C6H5FN2O2 (P21/c): calculated and measured properties

Volume
- calculated, r2SCAN+rVV10: 9.19 Å³/atom
- calculated, HSE06+D3: 9.725 Å³/atom
- calculated, rVV10: 9.397 Å³/atom
- calculated, r2SCAN+D3(BJ): 9.369 Å³/atom
- lab: 9.74 Å³/atom (120 K, diffraction)